First-principles data

- monoclinic TaLi5O5 (space group #12), F_O (site 2 of 3), 10% F substitution: PBE computed width of the largest electronic gap close to EF 3.929 eV, computed energy gap between occupied and unoccupied states 0.000 eV
- WMoS2Se2 (space group P-6m2): PBE computed width of the largest electronic gap close to EF 0.597 eV, computed energy gap between occupied and unoccupied states 0.597 eV; vs experiment: WMoS2Se2 (alloy, P63/mmc): optical gap 1.74 eV (nanostructure, UV-Vis absorbance)
- monoclinic ordered In0.5Al0.5N (space group #8): HSE06+D4 computed width of the largest electronic gap close to EF 1.896 eV, computed energy gap between occupied and unoccupied states 1.896 eV; vs experiment: In0.5Al0.5N (alloy, wurtzite, P63mc): optical gap 2.56 eV (film, sputtered on sapphire, degenerate n-type 10^20-10^21 cm-3, Burstein-Moss shifted)
- Si3H, Sb_Si (site 2 of 3) in a sheet, 1-in-24 replacement: PBEsol computed width of the largest electronic gap close to EF 0.418 eV, computed energy gap between occupied and unoccupied states 0.000 eV
- orthorhombic tantala (Ta2O5) (space group #65), F_O (site 2 of 3), 10% F substitution: PBE computed width of the largest electronic gap close to EF 2.110 eV, computed energy gap between occupied and unoccupied states 0.000 eV; vs experiment: undoped Ta2O5 (phase not stated): band gap 3.9 eV
- rhombohedral NbTaLi2O6 (space group #146), Nb_Li (q = 0) (site 2 of 2), 40-atom simulation cell: r²SCAN computed width of the largest electronic gap close to EF 2.804 eV, computed energy gap between occupied and unoccupied states 0.709 eV
- rhombohedral AlBi2ScO6 (space group #146), Sn_Bi (site 1 of 2), 1-in-6 replacement: HSE06 (remark: doubtful) computed width of the largest electronic gap close to EF 1.179 eV, net spin magnetisation per cell 1 Bohr magnetons
- cubic aluminum nitride (AlN) (space group #216), Mg_Al, 1-in-16 replacement: PBEsol computed width of the largest electronic gap close to EF 3.182 eV, computed energy gap between occupied and unoccupied states 0.000 eV; vs experiment: undoped AlN (zinc blende, F-43m): band gap 5.34 eV (indirect)
- orthorhombic hafnium germanate (HfGeO4) (space group #65): r²SCAN computed width of the largest electronic gap close to EF 2.359 eV, computed energy gap between occupied and unoccupied states 2.359 eV
- V2ZrO6H2, Va_H (q = 0) in a sheet, 33-atom simulation cell: PBE computed width of the largest electronic gap close to EF 1.665 eV, computed energy gap between occupied and unoccupied states 1.041 eV
- alpha-silicon nitride (space group #159), S_N (site 4 of 4), 1-in-16 replacement: revPBE (remark: doubtful: the moment doesn't fit the electron count, so bands are partly filled on this k-mesh) computed width of the largest electronic gap close to EF 4.036 eV, computed energy gap between occupied and unoccupied states 0.000 eV; vs experiment: undoped Si3N4 (P31c): optical gap 5.6 eV (powder, diffuse reflectance edge)
- cubic TiSrLiH6 (space group #216), Va_Sr (q = 0), 36-atom simulation cell: PBEsol computed width of the largest electronic gap close to EF 1.403 eV, computed energy gap between occupied and unoccupied states 0.000 eV
- trigonal ordered Ge0.2Si0.8C (space group #156), Ga_Ge, 1-in-4 replacement: TPSS computed width of the largest electronic gap close to EF 1.225 eV, computed energy gap between occupied and unoccupied states 0.000 eV
- K2AgAs (space group Cmcm), Sn substituting for As, 25% Sn: TPSS computed width of the largest electronic gap close to EF 0.572 eV, computed energy gap between occupied and unoccupied states 0.227 eV
- rhombohedral aluminum selenide (Al2Se3) (space group #146), P_Se (site 2 of 4), 1-in-24 replacement: HSE06+D3(BJ) computed width of the largest electronic gap close to EF 1.854 eV, computed energy gap between occupied and unoccupied states 0.256 eV, net spin magnetisation per cell 1 Bohr magnetons, max. atomic spin moment ms 0.089 Bohr magnetons; vs experiment: undoped Al2Se3 (defect wurtzite, P63mc): band gap 3.1 eV (300 K)
- trigonal ordered Sc0.5Al0.5N (space group #156), Si_Al, 25% Si substitution: LDA computed width of the largest electronic gap close to EF 2.337 eV, computed energy gap between occupied and unoccupied states 0.000 eV
- cubic Hf3GeO8 (space group #215), Zr_Hf, 8.33% Zr substitution: PBE computed width of the largest electronic gap close to EF 4.122 eV, computed energy gap between occupied and unoccupied states 4.122 eV
- 6H-zinc sulphide (space group #186), Mg_Zn (site 2 of 3), 1-in-18 replacement: vdW-DF2 computed width of the largest electronic gap close to EF 2.317 eV, computed energy gap between occupied and unoccupied states 2.317 eV; vs experiment: undoped ZnS (6H, P63mc): band gap 3.84 eV
- MoSSe, free-standing 2D crystal: r²SCAN computed width of the largest electronic gap close to EF 1.653 eV, computed energy gap between occupied and unoccupied states 1.653 eV
- SnGeSi2O8 (space group Imm2): HSE06@PBE computed width of the largest electronic gap close to EF 4.559 eV, computed energy gap between occupied and unoccupied states 4.559 eV
- tetragonal ordered AlP0.5As0.5 (space group #115), O_i (q = 0), 32-atom simulation cell: PBEsol computed width of the largest electronic gap close to EF 1.298 eV, computed energy gap between occupied and unoccupied states 1.298 eV
- tetragonal C3Si (space group #115), +1% biaxial strain in the (001) plane: HSE06 computed width of the largest electronic gap close to EF 2.428 eV, computed energy gap between occupied and unoccupied states 2.428 eV
- orthorhombic ZnMg2S3 (space group #71), Au_Zn, 1-in-5 replacement: PBEsol computed width of the largest electronic gap close to EF 0.474 eV, computed energy gap between occupied and unoccupied states 0.000 eV
- trigonal B3As2Sb (space group #156), Sb_As (q = 0) (site 1 of 2), 24-atom simulation cell: r2SCAN+rVV10 computed width of the largest electronic gap close to EF 0.811 eV, computed energy gap between occupied and unoccupied states 0.811 eV